Simulation summary

| crystal | symmetry | system | method | remark | result | experiment |
|---|---|---|---|---|---|---|
| NbSi₂C₃ | #44 | - | PET-OMat-S (machine-learned potential) | - | shear modulus (Hill average) 77.54 GPa; Young's modulus (Hill average) 204.8 GPa; Poisson's ratio (Hill average) 0.321; longitudinal speed of sound in a polycrystal 8.197 km/s; transverse speed of sound in a polycrystal 4.213 km/s; elastic Debye temperature 618.3 K | - |
| SrCaSn₂O₆ | #44 | - | DFT (r2SCAN) | - | theoretical band gap 2.9 eV | - |
| TaW₂Ti | #44 | - | DFT (r2SCAN) | - | lowest optical phonon at the zone centre (negative if imaginary) 132.3 cm⁻¹ | - |
| arsenic trisulfide | #62 | - | r2SCAN+D3(BJ) | without LO-TO splitting | top optical phonon 403 cm-1 | - |
| In3AlAs4 | Pmm2 | - | PET-OMAD-S (machine-learned potential) | - | volume 27 Å³/atom | - |
| CaMnBr5Cl | P1 | - | hybrid DFT (HSE06) | - | largest spin moment on one atom 3.548 μB | - |
| KHS | R3m | - | DFT (PBEsol) | - | theoretical band gap 3.2 eV | - |
| Mg2Zn3S3Se2 | Cm | - | DFT (PBEsol) | - | energy of formation -1.0 eV/atom | - |
| TaW₂Mo₂C₅ | #156 | - | r2SCAN+SOC | - | density of states within about 0.2 eV of the Fermi level 0.263 states/eV per atom | - |
| Ba₆ZrSe₈ | #225 | - | CAM-B3LYP | - | theoretical band gap 5.5 eV | - |
| LaScS₂ | #166 | on the lattice of LaYS2 | WC+SOC | - | density of states within about 0.2 eV of the Fermi level 0.625 states/eV per atom; mean Fermi velocity 5.005 10⁵ m/s | - |
| NiPtCu₂ | #12 | - | EAM (force field) | - | volume 12 Å³/atom | - |
| Mn₂RhIn | #216 | - | r2SCAN+rVV10 | not the ground state | energy of formation -0.3 eV/atom | - |
| Ca₅NbO₆ | #12 | +2.4% uniaxial strain along [100] | DFT (PBEsol) | - | longest distance from Ca to its first shell of neighbours 2.474 Å; mean transverse strain -0.583 % | - |
| dimanganese arsenide | #129 | +3% uniaxial strain along [100], other dimensions held | DFT (r2SCAN) | - | net moment 2.5 μB/atom | - |
| Sc4PdNi2Cu | R-3m | -0.5% biaxial strain in the (10-10) plane | DFT (r2SCAN) | without LO-TO splitting | top optical phonon 261 cm-1 | - |
| K3InBr4 | I4/mmm | - | DFT (r2SCAN) | without LO-TO splitting | top optical phonon 123 cm-1 | - |
| Ba₂CrVSO₅ | #107 | - | OFR2 | not the ground state | largest spin moment on one atom 2.656 μB | - |
| stannite copper zinc silicon sulfide | #121 | - | vdW-DF2 | - | elastic Debye temperature 359.1 K | - |
| LaCuAuAg | #160 | - | HSE03 | - | theoretical band gap 0.0 eV | - |
| Sr₂TlInBr₅Cl | #1 | - | vdW-DF-cx | - | energy of mixing from Sr2TlInBr6 and Sr2TlInCl6 in the R3 structure 0.367 meV/atom | - |
| CdAlSiN₃ | #4 | +1.5% biaxial strain in the (100) plane | SevenNet-0 (machine-learned potential) | - | lowest optical phonon at the zone centre (negative if imaginary) 103.1 cm⁻¹ | - |
| PdAl₂ | #225 | - | WC | - | density of states within about 0.4 eV of the Fermi level 0.405 states/eV per atom | - |
| B2 VRu | - | +3% uniaxial strain along [111] | DFT (r2SCAN) | - | volume 13 Å³/atom | unstrained VRu (Pm-3m): volume = 13.37 Å³/atom (diffraction) |
| ZrCoNiZn | #216 | - | MACE-MPA-0 (machine-learned potential) | - | volume 14 Å³/atom | - |
| Tl₂VF₆ | #225 | +0.8% uniaxial strain along [111] | PBEsol+SOC | - | net moment 0.1 μB/atom | - |
| Mg₆RhAg | #139 | - | WC | - | density of states within about 0.2 eV of the Fermi level 0.341 states/eV per atom | - |
| sodium tellurate | #139 | - | DFT (r2SCAN) | - | volume 13 Å³/atom | Na2TeO4 (Pbcn): volume = 13.22 Å³/atom (diffraction) |
| cesium hexafluoroiodate(V) | #148 | +1% biaxial strain in the (10-10) plane | DFT (LDA) | - | volume 17 Å³/atom | - |
| Cu₂HgSnS₂TeSe | #8 | - | DFT (PBEsol) | - | density of states within about 0.4 eV of the Fermi level 0.159 states/eV per atom; highest zone-centre vibration of the computed cell 293.2 cm⁻¹; energy of mixing from Cu2HgSnS2Se2 and Cu2HgSnS2Te2 in the Fmm2 structure 1.152 meV/atom | - |
| Mg4TaNbN6 | Cm | +1.6% biaxial strain in the (100) plane | DFT (r2SCAN) | - | energy relative to the unstrained cell 3.882 meV/atom; mean in-plane stress, positive in tension 2.955 GPa | - |
| Ga₅P₄Sb | #44 | -0.5% biaxial strain in the (100) plane | GFN1-xTB (tight binding) | - | lowest optical phonon at the zone centre (negative if imaginary) 41.03 cm⁻¹ | - |